Calculated properties

Q: What does HSE06 hybrid DFT give for LiMgBN2 (I-4m2)?
A: The formation energy is -0.97 eV atom⁻¹.

Task: estimate the G0W0 from r²SCAN result for MgBe(SO₄)₂ (No. 5).
Answer: minimum direct gap from r²SCAN-based G₀W₀ 10.16 eV and minimum direct gap minus fundamental gap from G0W0 on top of r2SCAN 0.05 eV

Task: estimate the DFT (PBE) result for Ho₄Ni₂InGe₄ (No. 12).
Answer: average volume per atom 19.8 Å³/atom
Measurements on it find a volume of 19.50 Å³/atom (293 K, diffraction).

Q: What does r²SCAN+U give for LiMnSnO₄ (No. 74)?
A: The formation energy is -2.05 eV atom⁻¹.

Q: What does r²SCAN+U give for K₃Mn₂Pd₂F₁₂ (No. 1)?
A: The formation energy is -2.50 eV atom⁻¹.

Task: estimate the r²SCAN+U result for LiMnAsO4 (Pnma).
Answer: theoretical density 4.10 g/cc and formation energy with respect to competing phases -5 meV per atom

Q: What does r2SCAN meta-GGA give for Ta2O5 (C2)?
A: The magnetic moment is 0.00 μB/atom.

Q: What does r²SCAN with independent particles and HSE06's gap give for LuUO4 (P4/mbm) (gap: HSE06, wavelength: 589, thickness: 500)?
A: The independent-particle electronic dielectric constant is 4.90.